Simulation summary

Ta$_2$NbSi$_6$ (tantalum niobium silicide) (C222) (-1.2% [010] uniaxial strain) was studied in GGA-PBEsol, where its longest Ta–neighbour distance in the first coordination sphere equals 2.809 Å and its mean ε$_{trans}$ equals 0.196 %. Within Tersoff (force field), Ge$_7$Si (Pmm2) is found to have a lowest zone-centre optic mode frequency (negative when imaginary) of 109.7 cm^-1. rhombohedral BFO (+3% [0001] uniaxial strain) was studied in GGA-PBEsol (remark: not the ground state; doubtful), where its volume per atom equals 12 Å3/atom. Experimentally, unstrained BiFeO3 (R3c) has a volume of 12.40 Å³/atom (10 K, diffraction). chalcopyrite copper indium selenide (I$\bar{4}$2d) was studied in PBE+D4, where its calculated band gap equals 0.0 eV. Measurements on CuInSe2 (I-42d) find a band gap of 1.02 eV (chalcopyrite). fluorite-type barium difluoride (-1% biaxial strain parallel to (110)) was studied in PW91, where its lowest zone-centre optic mode frequency (negative when imaginary) equals 171.2 cm^-1. A sheet of InGaSe2 (+2.25% biaxial strain in its plane) was studied in LAK (remark: doubtful), where its EA equals 4.7 eV. MgPdO$_2$ (magnesium palladium oxide) (R$\bar{3}$m) was studied in DFT-LDA (remark: doubtful: it includes the strain energy of another functional's geometry), where its formation energy equals -1.4 eV/atom. LaScF$_6$ (lanthanum scandium fluoride) (P$\bar{3}$m1) was studied in WC (remark: doubtful), where its directionally averaged hole effective mass (harmonic mean) equals 1.601 m0. LuAlO$_3$ (lutetium orthoaluminate) (R$\bar{3}$) was studied in HSE03, where its calculated min. direct gap equals 6.560 eV. WPt2Te6 (C2/m) was studied in GGA-PBEsol, where its volumetric mass density equals 9.884 g/cm3, its average nearest-neighbor distance ⟨d$_{NN}$⟩ equals 2.687 Å, its a-axis lattice constant equals 21.11 Å, its unit-cell edge length b equals 3.850 Å, its lattice parameter c equals 5.539 Å and its conventional unit-cell parameter β equals 91.34 degrees. Within GGA-PBEsol, WC (tungsten monocarbide) (Cmcm) (-2.4% [100] uniaxial strain) is found to have a calculated band gap of 0.0 eV. As measured, unstrained WC (P-6m2) has a band gap of 0 eV (a metal, no gap). Within SCAN, Si3C2Ge (Pmm2) (+1.6% biaxial strain in the (010) plane) is found to have a calculated band gap of 0.0 eV.